DFT-r2SCAN gives TaWCo6 (space group P4/mmm) a density of states within about 0.2 eV of the Fermi level of 0.846 states/eV per atom.

PW91 gives MnCoNi6 (space group P4/mmm) a net magnetic moment of 1.12 μB/atom.

CHGNet 0.3.0 (machine-learned potential) gives CoNi3Si4 (space group Pm) (+3% uniaxial strain along [010]) (remark: doubtful: it relaxed to a cell whose proportions differ from the given one's by over 8%) a volume of 12.1 Å³/atom.

r2SCAN+SOC gives Zn₄S₃Se (space group P3m1) a calculated band gap of 2.10 eV.

SCAN predicts that Ir2PtNiSi4 (space group Pm) has a density of states within about 0.2 eV of the Fermi level of 0.213 states/eV per atom.

DFT-PBEsol predicts that Fe₉PtPd₂ (space group P4/mmm) (+0.5% isotropic strain within the (001) plane) has a net magnetic moment of 2.09 μB/atom.

DFT-r2SCAN predicts that RuCoNi (space group C2/m) has a lattice constant a of 9.306 Å, a lattice constant b of 2.628 Å, a lattice constant c of 6.012 Å, a density of 10.26 g/cm³, a mean distance to the nearest neighbour of 2.472 Å and a β of the conventional cell of 105.6 °.

PET-OMAD-S (machine-learned potential) predicts that BaHfH₆ (space group C2/m) has a formation energy of -0.33 eV/atom.

SevenNet-0 (machine-learned potential) predicts that InGaAlN₃ (space group P3m1) has an elastic constant C44 of 63.28 GPa.

MACE-MPA-0 (machine-learned potential) gives IrCo₂PdSi₈ (space group P4/mmm) a bulk modulus of 161 GPa.

PET-MAD-S 1.6 (machine-learned potential) predicts that V₃PdCu₃In (space group P4mm) has a bulk modulus of 140 GPa.

DFT-PBEsol predicts that T2-MgAl2C2 (space group P-3m1) (+1.2% biaxial strain in the (0001) plane) has a lattice constant a of 3.416 Å, a lattice constant c of 5.741 Å, a density of 2.927 g/cm³, a mean distance to the nearest neighbour of 2.122 Å, a shortest distance from Mg to its first shell of neighbours of 2.509 Å and a longest distance from Mg to its first shell of neighbours of 2.816 Å. Experimentally, unstrained MgAl2C2 (P-3m1) has a = 3.377, c = 5.807 Å (single crystal, single-crystal X-ray diffraction).